Simulation summary

rutile O2Ti [P4_2/mnm] by WC -> volume 10.4 Å³/atom; vs experiment: volume = 10.41 Å³/atom (diffraction)
Ca3Cl2Cu2O4 [I4/mmm] by SevenNet-l3i5 (machine-learned potential) -> volume 14.9 Å³/atom